Simulation summary

anatase TiO$_2$ in No. 141
functional: r2SCANh
energy of formation: -3.37 eV per atom
measured: formation enthalpy -940 kJ/mol, or -3.25 eV/atom (anatase, 298 K)

cubic HfTaCo$_4$ in No. 216
functional: r2SCAN
density: 12.49 g/cm³
cohesive energy: 5.69 eV/atom
states at Fermi level: 0.80 per eV per atom

orthorhombic LiPb$_2$O$_2$Cl in No. 36
functional: r2SCAN+rVV10
volume: 21.0 Å³ per atom

orthorhombic Mg$_2$VNi$_3$Sb$_3$ in No. 44
functional: r2SCAN
density: 6.77 g/cm³
energy above competing phases: -49 meV/atom
cohesive energy: 3.73 eV/atom

Yb2Ga3Pb3 in Pmmm
functional: r2SCAN
volume: 23.9 Å³ per atom

Pd2Cu3Zn2 in R-3m
functional: r2SCAN
energy of formation: -0.25 eV per atom

rhombohedral InVMoO$_7$ in No. 146
functional: r2SCAN
energy of formation: -2.18 eV per atom

NaBeBN2 in Pbcm
functional: r2SCAN
volume: 10.8 Å³ per atom

ThRhGe in I41md
functional: r2SCAN
energy of formation: -0.98 eV per atom

alpha-SnTe
functional: r2SCAN+rVV10
density: 6.40 g/cm³
energy above competing phases: -124 meV/atom
cohesive energy: 3.27 eV/atom
measured: SnTe (Fm-3m): cohesive energy 568 kJ/mol (heats of formation); SnTe (NaCl type, Fm-3m): density 6.43 g/cm³

tetragonal LiFeS$_2$ in No. 122
functional: r2SCAN linear response, mean field
mean-field Néel temperature by linear response: 1508 K

orthorhombic CsFeSeF in No. 46
functional: r2SCAN
largest altermagnetic splitting: 0.06 eV
mean altermagnetic splitting: 0.017 eV
lead of the best altermagnetic order over the best other: 8.8 meV per magnetic atom

half-Heusler ZrPdPb
functional: r2SCAN
energy of formation: -0.63 eV per atom

trigonal TlC$_8$F in No. 143
functional: HSE06
theoretical band gap: 0.21 eV

monoclinic CaBi$_2$I$_4$ in No. 11
functional: r2SCAN+rVV10
net moment: 0.00 μB per atom

CaCo4P3 in P4/mmm
functional: r2SCAN
net moment: 0.00 μB per atom

triclinic Ta$_4$B$_2$O$_{13}$ in No. 2
functional: PBE
energy of formation: -2.69 eV per atom

monoclinic MnNi$_2$Zn$_2$ in No. 10
functional: r2SCAN
net moment: 0.00 μB per atom

CrRhAs in P-62m
functional: PBE
volume: 14.9 Å³ per atom
measured: volume 14.58 Å³/atom (diffraction)

Si16Sb8As30Te9 in P-3
functional: r2SCAN+rVV10
shear modulus: 15 GPa
Young's modulus: 39 GPa

rhombohedral MnMoCl$_6$ in No. 148
functional: r2SCAN+U+rVV10
net moment: 0.38 μB per atom

tetragonal YMnSi in No. 129
functional: r2SCAN+rVV10
density: 4.98 g/cm³
cohesive energy: 4.89 eV/atom
states at Fermi level: 0.39 per eV per atom

orthorhombic Ca$_2$VO$_4$ in No. 64
functional: r2SCAN+U+rVV10
energy of formation: -3.05 eV per atom

tetragonal Cs$_2$NiO$_2$ in No. 139
functional: r2SCAN+rVV10
largest atomic moment: 1.26 μB
magnetisation: 0.00 T
lead of parallel spins over the best other order: -5 meV per magnetic atom

orthorhombic LuRhGe in No. 62
functional: r2SCAN
volume: 17.8 Å³ per atom
measured: volume 17.73 Å³/atom (diffraction)

TaCl4 in C2/m
functional: r2SCAN+rVV10
volume: 24.2 Å³ per atom
measured: volume 24.57 Å³/atom (diffraction)

HfMn6Sn6 in P6/mmm
functional: r2SCAN
energy of formation: -0.10 eV per atom

orthorhombic Cs$_2$AgSb in No. 63
functional: HSEsol
theoretical band gap: 1.68 eV

orthorhombic CsP in No. 19
functional: r2SCAN+rVV10
net moment: 0.00 μB per atom

rhombohedral Ba$_3$BeZr$_6$Cl$_{18}$ in No. 167
functional: r2SCAN+rVV10
volume: 25.3 Å³ per atom

half-Heusler ScAuSn
functional: TASK
theoretical excess of the least direct gap over the band gap in TASK: 1.19 eV

triclinic LaAuO$_2$(SeO$_3$) in No. 2
functional: r2SCAN+rVV10
volume: 15.9 Å³ per atom